Calculated properties

r2SCAN predicts that epsilon-Ti2N (space group P42/mnm) ((110)-plane biaxial strain: -1%) has a volume of 12.1 Å³ per atom. Experimentally, unstrained Ti2N (P42/mnm) has a volume of 12.37 Å³/atom (diffraction).
LDA predicts that NaAsSe2 (space group R-3m) has a formation energy of -0.53 eV per atom.
rVV10 predicts that hexagonal CdPbSSe (space group P-6m2) has a volume of 25.5 Å³ per atom.
PBEsol gives Sn2Hg4Se5Te (space group P3m1) a volume of 30.2 Å³ per atom.